tetragonal ordered Cs0.5K0.5F [P4/mmm], neutral K vacancy, 32-atom host supercell, chemical potentials taken from the elemental phases
functional: SevenNet-0+D3(BJ) (machine-learned potential)
formation energy: 3.83 eV

tetragonal intermetallic CoAgAl2 [P4mm], (110) surface plane, film thickness 9.0 Å
functional: PBEsol
average nearest-neighbour interatomic distance: 2.473 angstrom
geometric slab thickness excluding atomic radii: 7.073 angstrom
minimum nearest-neighbour distance: 2.351 angstrom

GeSb2Te4, neutral Te vacancy (next to 3 Ge) in a sheet, 28-atom cell, from the pure elements
functional: PET-MAD-S 1.6 (machine-learned potential)
formation energy: 1.47 eV

3R-WS2 [R3m], sheet, 2 layers
functional: LDA
computed E_g: 1.35 eV
experiment: WS2 (R3m): optical gap = 2.0 eV (nanostructure, 1 layer, 295 K, photoluminescence)

orthorhombic silver aluminium oxide (AgAlO2) [Pna2_1], (010) surface plane, film thickness 10.3 Å
functional: r²SCAN
surface energy per unit area: 1.58 J m-2

cubic ordered In0.5Ga0.5 [Pm-3m], (110) surface plane, film thickness 10.0 Å
functional: LDA
remark: doubtful: it includes the strain energy of another functional's geometry
surface energy per unit area: 0.48 J m-2

B2 CoGa, (110) surface plane, film thickness 16.3 Å
functional: PBE
surface energy per unit area: 1.35 J m-2

monoclinic AsNa3S2Se2 [P2_1]
functional: vdW-DF2
effective mass of electrons: 0.59 m_e

rock-salt MgS [Fm-3m]
functional: LDA
computed minimum vertical band gap: 3.392 eV

tetragonal lithium manganese arsenide (LiMnAs) [P4/nmm], (100) surface plane, film thickness 9.6 Å
functional: PBEsol
remark: not the ground state
average nearest-neighbour interatomic distance: 2.395 angstrom
geometric slab thickness excluding atomic radii: 8.141 angstrom
minimum nearest-neighbour distance: 2.299 angstrom

TiSe [Pnma], neutral Se vacancy, 32-atom cell
functional: PBEsol
mean radial shift ⟨Δr⟩ of the defect's first neighbours (negative if inward): -0.006 angstrom
max. displacement of host atoms: 0.066 angstrom

trigonal S5SeZn6 [P3m1], neutral S vacancy (site 3 of 5), 36-atom host supercell, chemical potentials taken from the elemental phases
functional: PET-MAD-S 1.6+D3(BJ) (machine-learned potential)
formation energy: 4.28 eV

rhombohedral ordered Ta0.5Nb0.5C [R-3m]
functional: PET-OMAD-S (machine-learned potential)
cell volume per atom: 11.0 A^3/atom

cubic intermetallic Ta3Ti [Fm-3m], (110) surface plane, film thickness 9.3 Å
functional: optB88-vdW
average DOS within approximately ±0.2 eV of the Fermi level: 1.631 states/eV per atom

hexagonal tantalum vanadium nitride (TaVN2) [P-6]
functional: r²SCAN
average DOS within approximately ±0.4 eV of the Fermi level: 0.204 states/eV per atom

orthorhombic intermetallic TiAl2 [Cmcm], (001) surface plane, film thickness 9.4 Å
functional: SevenNet-0 (machine-learned potential)
surface energy per unit area: 1.43 J m-2

rhombohedral AsGaInP [R3m], (11-20) surface plane, film thickness 6.2 Å
functional: HSE06@PBE
computed minimum vertical band gap: 1.426 eV

rhombohedral intermetallic MnFe3 [R-3m], (11-20) surface plane, film thickness 7.2 Å
functional: PBEsol
remark: doubtful
electron work function: 4.47 eV

tetragonal scandium gallium aluminum nitride (ScGa2AlN4) [P-42m], substitutional Co impurity at the Al site, site fraction 1/4
functional: PBE
substitution energy: 4.31 eV

TiFe [R-3m]
functional: PBEsol
average DOS within approximately ±0.4 eV of the Fermi level: 0.402 states/eV per atom
Drude plasma energy ħω_p averaged over directions: 3.803 eV
ħω_p,ab: 3.814 eV
ħω_p,c: 3.782 eV
ρ_0λ averaged over transport directions: 19.37 10⁻¹⁶ Ω m²
resistivity–mean free path product in the basal plane: 19.25 10⁻¹⁶ Ω m²

rhombohedral cobalt copper silicide (CoCuSi4) [R-3m]
functional: PET-OMat-S (machine-learned potential)
elastic stiffness c44: 41.86 GPa
Poisson's ratio (Voigt–Reuss–Hill average): 0.368
longitudinal wave speed c_L in a polycrystal: 6.196 km s⁻¹
isotropic aggregate V_S: 2.829 km s⁻¹
θ_D^el: 397.1 K

zincblende indium monophosphide [F-43m]
functional: PBEsol
longitudinal wave speed c_L in a polycrystal: 4.777 km s⁻¹
isotropic aggregate V_S: 2.591 km s⁻¹
θ_D^el: 292.8 K
experiment: longitudinal speed of sound = 5.13 km/s (zincblende, 300 K), transverse speed of sound = 3.08 km/s, Debye temperature = 420 K

anatase TiO2 [I41/amd], (110) surface, 5.3 Å film
functional: PBEsol
average nearest-neighbour interatomic distance: 1.813 angstrom
geometric slab thickness excluding atomic radii: 4.363 angstrom
minimum nearest-neighbour distance: 1.786 angstrom

AuTeI [P21/c], (001) surface, 7.1 Å film
functional: PBEsol
surface energy per unit area: 0.20 J m-2

In4P2AsSb [Pmm2]
functional: PET-OMat-S (machine-learned potential)
formation enthalpy: -0.17 eV per atom

α-yttrium trialuminide, (0001) surface plane, film thickness 4.6 Å
functional: PBEsol
average nearest-neighbour interatomic distance: 2.752 angstrom
geometric slab thickness excluding atomic radii: 2.337 angstrom
minimum nearest-neighbour distance: 2.696 angstrom

wurtzite aluminium nitride, (10-10) surface plane, film thickness 5.4 Å
functional: PBEsol+D3(BJ)
remark: doubtful: it includes the strain energy of another functional's geometry
surface energy per unit area: 2.73 J m-2

monoclinic intermetallic Ta2WMo2 [C2/m]
functional: PET-MAD-S 1.6 (machine-learned potential)
min. optical phonon freq. at Γ (imag. as negative): 105.2 cm^-1

trigonal lanthanum yttriate (LaYO3) [P3m1], (11-20) surface plane, film thickness 7.6 Å
functional: PBE0@PBE
IP: 5.73 eV

ordered GaSe0.625Te0.375, two-dimensional structure
functional: MS2
hole eff. mass (directional harmonic avg.): 2.529 m_e

fluorite-type AuGa2, (110) surface plane, film thickness 11.0 Å
functional: PBE+D3
remark: doubtful: it includes the strain energy of another functional's geometry
surface energy per unit area: 1.04 J m-2

spinel MgO4Rh2, neutral Mg vacancy, 28-atom host supercell, chemical potentials taken from the elemental phases
functional: r²SCAN
formation energy: 5.75 eV